Measurements on HfSe2 (P-3m1) find a smallest direct gap of 2.02 eV (1T, reflectivity). At the GW (G₀W₀@PBE) level, CdI2-type HfSe₂ shows a theoretical smallest direct gap of 2.085 eV.
At the DFT (PBE) level, rhombohedral Mg₃Zn₄O₇ (R3m) (R3m order with 43% unlike pairs) shows a theoretical smallest direct gap of 1.346 eV.
At the DFT (PBEsol) level, Al3BN4 (P-43m) (+3.6% biaxial strain in the (001) plane, other dimensions held) shows a theoretical smallest direct gap of 3.001 eV.
According to DFT-LDA, rhombohedral ordered Sc₀.₅In₀.₅N (R3̄m) has a theoretical smallest direct gap of 1.388 eV.
At the HSE06 hybrid DFT level, Ga2SeS (P-6m2) shows a theoretical smallest direct gap of 1.988 eV.
As measured, HgTe (F-43m) has a band gap of 0 eV (a semimetal, at an unstated temperature). At the HSE06 hybrid DFT level, cinnabar-type HgTe shows a theoretical smallest direct gap of 1.278 eV.
According to r2SCAN+rVV10, orthorhombic GeSn₂ZnO₄ (Imm2) (at 3 GPa) has a theoretical smallest direct gap of 1.674 eV.
According to DFT (PBEsol), antifluorite K₂O (Fm3̄m) (+1.6% uniaxial strain along [111]) has a theoretical smallest direct gap of 2.348 eV.